Calculated properties

monoclinic AsS (C2/c) (6 GPa) was studied in HSE06+D3, where its calculated E<sub>g</sub> equals 1.70 eV. Experimentally, AsS (P21/c) at ambient pressure has a band gap of 2.4 eV (single crystal, photoconductivity threshold).
Within rev-vdW-DF2, rhombohedral Sb<sub>8</sub>S<sub>9</sub> (R-3m) (-2.4% [1-100] uniaxial strain) is found to have a calculated E<sub>g</sub> of 0.00 eV.
CaCdC2O6 (R-3) was studied in HSE06, where its calculated E<sub>g</sub> equals 5.55 eV.
Within r2SCANh, rhombohedral ScSiSe<sub>3</sub> (R-3) (+4.5% (0001) biaxial strain) is found to have a calculated E<sub>g</sub> of 2.18 eV.
Within HSEsol, monoclinic Mo<sub>3</sub>WSSe<sub>7</sub> (Pm) is found to have a calculated E<sub>g</sub> of 1.34 eV.
Within PBEsol, triclinic Al<sub>5</sub>Pd<sub>2</sub>NiCo<sub>2</sub> (P-1) is found to have a calculated E<sub>g</sub> of 0.00 eV.
Within HSE06, fluorite AmO<sub>2</sub> (+2.25% (001) biaxial strain) (remark: doubtful) is found to have a calculated E<sub>g</sub> of 0.59 eV.
Within LDA, orthorhombic I<sub>3</sub>F (Cmc2<sub>1</sub>) is found to have a calculated E<sub>g</sub> of 1.05 eV.
monoclinic C<sub>5</sub>H<sub>12</sub>N<sub>2</sub>S (P2<sub>1</sub>/c) (2 GPa) was studied in GW (G0W0@PBEsol), where its calculated E<sub>g</sub> equals 6.25 eV.
Within HSE06+D3(BJ), AuGaSSe (P3m1) (on the lattice of InGaSSe) is found to have a calculated E<sub>g</sub> of 0.00 eV.
Within B3LYP, triclinic C<sub>10</sub>H<sub>10</sub>FeN<sub>4</sub>O<sub>10</sub> (P-1) (4.5 GPa) is found to have a calculated E<sub>g</sub> of 2.32 eV.
monoclinic RbSeO<sub>2</sub>F (P2<sub>1</sub>/m) (+1.6% (001) biaxial strain, out-of-plane dimension fixed) was studied in r²SCAN, where its calculated E<sub>g</sub> equals 3.88 eV.